First-principles data

[SCAN] PdCoSi (space group F-43m): atomic volume = 13 Å³ per atom
[TM] epsilon-Ti2N: E_form = -1.4 eV per atom; vs expt.: formation enthalpy = -397.4 kJ/mol (handbook value quoted as experimental)
[r2SCAN meta-GGA] PbCs2Br4 (space group C2/m), +1% biaxial strain in the (010) plane: εs = 12
[DFT-LDA] wurtzite InAs, -4.5% biaxial strain in the (0001) plane, other dimensions held: calculated energy band gap = 0.0 eV; vs expt.: InAs (wurtzite, P63mc): band gap = 0.44 eV (nanostructure, 300 K, polarized photocurrent spectroscopy)
[HSE06 hybrid DFT] MnNb2Hf (space group Immm): softest optical mode frequency at q = 0 (negative if unstable) = 116.2 cm-1
[GGA-PBEsol] Ga2BNP2 (space group Cm): bulk modulus K = 131 GPa
[HSE06 hybrid DFT] KNbS2 (space group P63/mmc): calculated energy band gap = 1.3 eV
[EAM (force field)] AlCu2Ti (space group Fm-3m), +1.5% uniaxial strain along [110]: softest optical mode frequency at q = 0 (negative if unstable) = 152.7 cm-1
[r2SCAN meta-GGA] Lu2C3N6 (space group R32), +1.5% biaxial strain in the (10-10) plane (remark: without LO-TO splitting): maximum zone-center phonon frequency (no LO-TO splitting) = 2075 cm-1; vs expt.: unstrained Lu2C3N6 (R-3c): highest zone-centre phonon = 2080 cm⁻¹ (infrared)
[GGA-PBEsol] AlB2-type HfB2 (space group P6/mmm), +3% uniaxial strain along [11-20], other dimensions held: softest optical mode frequency at q = 0 (negative if unstable) = 424.2 cm-1
[PET-OMAD-S+D3(BJ) (machine-learned potential)] 2H-WSe2, +3% uniaxial strain along [11-20]: atomic volume = 19 Å³ per atom; vs expt.: unstrained WSe2 (P63/mmc): volume = 20.15 Å³/atom (diffraction)
[optPBE-vdW] Cu4TiMg (space group F-43m): electronic density of states near the Fermi level (within about 0.2 eV) = 0.624 states/eV per atom, G_VRH = 51.82 GPa, E_VRH = 134.6 GPa, elastic stiffness c11 = 165.4 GPa, elastic stiffness c12 = 84.59 GPa, elastic stiffness c44 = 61.22 GPa